compound; symmetry; system; expt.; theory; remark; computed band gap [eV]
lithium tantalate; Pnma; -; LiTaO3 (near-stoichiometric ferroelectric LiTaO3, R3c): optical gap 4.7 eV (UV-visible-NIR absorption); r²SCANh; -; 3.92
Pb3Cd2S5; I4/mmm; -; -; HISS+SOC; -; 0.82
Ag2Au6GeSb; C2; -; -; HISS; -; 0.00
Ca₃SnF₂; Cmcm; -; -; GLLB-SC; -; 2.10
PS₃F; Pc; (100) biaxial strain, ε = +3.6%; -; HSE06+D3; -; 3.40
NaSrHgBi; F4̄3m; (001) biaxial strain, ε = -4.5%; -; PBEsol+D3(BJ); doubtful: the gap is so narrow that the bands may be crossed or inverted; 0.11
cubic perovskite lithium barium hydride; -; -; -; HSE06@PBE; -; 3.27
NbOBrI₂; C2/m; pressurized to 2 GPa; -; HSE06+D3; -; 1.47
NiAuIn4; P4/mmm; -; -; HSE06 hybrid DFT; -; 0.00
AgAu2InSb2; P-4m2; -; -; r2SCAN meta-GGA; -; 0.00
Ta₄Rh; I4/m; under biaxial strain of +3% in the (001) plane, other dimensions fixed; -; r2SCAN meta-GGA; -; 0.00
Mg₃Cd₂ZnSe₆; P4̄m2; -; -; HSEsol; -; 2.41
Sr₂PbH₈; C2/m; -; -; MS2; -; 1.55
AgCu2S2O10; C2/m; -3% uniaxial strain along [010], other dimensions held; -; DFT (PBEsol); -; 0.00
C₇H₅BrSe₂; P2₁; -; -; HSE06+D3(BJ); -; 1.67
Y₃Sc₃Ga₂N₈; R3m; -; -; r2SCAN meta-GGA; -; 0.76
CaPdCuGa₂; I4̄m2; pressurized to 2.5 GPa; -; HSE06 hybrid DFT; -; 0.00
Mg₂Zn₃S₅; I4̄m2; -; -; HSE06 hybrid DFT; -; 3.68
Hf₄BP₃; Pm3̄m; pressurized to 3 GPa; -; r2SCAN meta-GGA; -; 0.00
Rb2Ga2As2O; C2/m; -; -; HSE06 hybrid DFT; -; 1.76
MgHgZnS₃; P3m1; -; -; PBE0; -; 2.52
P2-NaCoO2; P63/mmc; +3% shear strain between [1-100] and [0001]; -; DFT-LDA; -; 0.72
Ba3NiRu2Ir3As6; F222; +2.4% biaxial strain in the (100) plane, other dimensions held; -; SOGGA; -; 0.00
wurtzite zinc oxide; P6₃mc; (101̄0) biaxial strain, ε = -2.4%; unstrained ZnO (P63mc): band gap 3.37 eV (300 K); r2SCAN meta-GGA; -; 1.22